Calculated properties

[DFT-r2SCAN] Co2OS in R-3m, FM (remark: doubtful: it includes the strain energy of another functional's geometry): energy of formation = -0.41 eV/atom
[DFT-r2SCAN] Cu2InGaO4 in P-3m1: calculated smallest direct gap = 1.500 eV
[DFT-PBEsol] MgIn2HfO6 in P-3m1, +0.75% strain applied along the [11-20] axis (remark: doubtful): hole mass (harmonic mean over directions) = 1.455 m_e
[DFT-PBE] wurtzite SiGe, B4-type starting model: energy of formation = 0.05 eV/atom
[DFT-PBEsol] BaCaTi2O6 in Fm-3m, (110) in-plane biaxial strain of +3%: lowest optical phonon at the zone centre (negative if imaginary) = -242.6 cm⁻¹
[MACE-MPA-0 (machine-learned potential)] BaSnGe3O9 in P-6c2, (10-10) in-plane biaxial strain of +2.4%: volume = 16.2 Å³/atom; vs experimental value: unstrained BaSnGe3O9 (P-6c2): volume 15.04 Å³/atom (diffraction)
[PET-OMat-S (machine-learned potential)] MnGaGe in P4/nmm, -1% biaxial strain in the (100) plane: volume = 15.0 Å³/atom
[PBE+D3(BJ)] CdI2-type HfSe2, (0001) in-plane biaxial strain of -0.5%: volume = 24.0 Å³/atom
[DFT-PBE] FeCoSi in Pnma: lattice constant a = 4.874 Å, lattice constant b = 3.783 Å, lattice constant c = 7.143 Å; vs experimental value: a = 4.942, b = 3.776, c = 7.172 Å (powder, Guinier X-ray diffraction, on the paper's own axes)
[DFT-PBEsol] B2 CoAl: density of states within about 0.2 eV of the Fermi level = 0.449 states/eV per atom, mean Fermi velocity = 3.089 10⁵ m/s
[PET-OMat-S (machine-learned potential)] BaSrHf2O6 in Fm-3m: longitudinal speed of sound in a polycrystal = 6.142 km/s, transverse speed of sound in a polycrystal = 3.579 km/s, elastic Debye temperature = 484.7 K
[DFT (LDA)] Ge4SSe3 in Pm: mean electron mass = 0.18 m_e